{"compound": "tantalum vanadium oxide (Ta3VO10)", "space_group": "Pm", "system": "at 12 GPa", "method": "DFT (LDA)", "calculated Eg (direct) [eV]": 1.868}
{"compound": "Al3As2Sb", "space_group": "I-4m2", "system": "+2% biaxial strain in the (001) plane, other dimensions held", "method": "B3LYP", "calculated Eg (direct) [eV]": 2.220}
{"compound": "GeSi2N4", "space_group": "Cc", "method": "revPBE+D3(BJ)", "calculated Eg (direct) [eV]": 3.637}
{"compound": "HfSi2O6", "space_group": "C222", "system": "at 3 GPa", "method": "hybrid DFT (HSE06)", "calculated Eg (direct) [eV]": 6.967}
{"compound": "GaBP2", "space_group": "R3m", "system": "-1.6% biaxial strain in the (0001) plane", "method": "DFT-PBE", "calculated Eg (direct) [eV]": 1.287}
{"compound": "Cu2InAlO4", "space_group": "P-3m1", "method": "PBE+D3+SOC", "calculated Eg (direct) [eV]": 1.366}
{"compound": "chalcopyrite CuGaS2", "space_group": "I-42d", "system": "started as Cc", "method": "PW91", "calculated Eg (direct) [eV]": 0.625, "observed": "band gap = 2.47 eV (295 K, E0(A) transition)"}
{"compound": "TiSiC2", "space_group": "Cm", "system": "+0.8% biaxial strain in the (001) plane", "method": "DFT (r2SCAN)", "calculated Eg (direct) [eV]": 1.202}
{"compound": "RbSO2F", "space_group": "P2_1/m", "method": "HSE06@PBE", "calculated Eg (direct) [eV]": 5.734}
{"compound": "cadmium tin magnesium oxide (Cd2SnMgO4)", "space_group": "Pmm2", "system": "+0.8% biaxial strain in the (001) plane", "method": "PBE0@PBE", "calculated Eg (direct) [eV]": 3.253}
{"compound": "cesium oxide (Cs2O)", "space_group": "R-3m", "method": "PBE0", "calculated Eg (direct) [eV]": 2.587, "observed": "smallest direct gap = 2.2 eV (powder, 4.2 K, optical absorption)"}
{"compound": "PbTiO3", "space_group": "P4mm", "system": "+3.6% biaxial strain in the (001) plane", "method": "DFT-PBEsol", "calculated Eg (direct) [eV]": 1.677}
{"compound": "CaH4CdO4", "system": "two-dimensional crystal", "method": "DFT (r2SCAN)", "calculated Eg (direct) [eV]": 3.544}
{"compound": "wurtzite GeC", "space_group": "P63mc", "system": "started as wurtzite", "method": "r2SCAN+D3(BJ)", "calculated Eg (direct) [eV]": 3.302}
{"compound": "PbMgSeTe", "space_group": "R3m", "method": "rVV10", "calculated Eg (direct) [eV]": 1.708}
{"compound": "Ba3Ga3Si2NbO14", "space_group": "P321", "method": "HSE06@PBE", "calculated Eg (direct) [eV]": 5.660}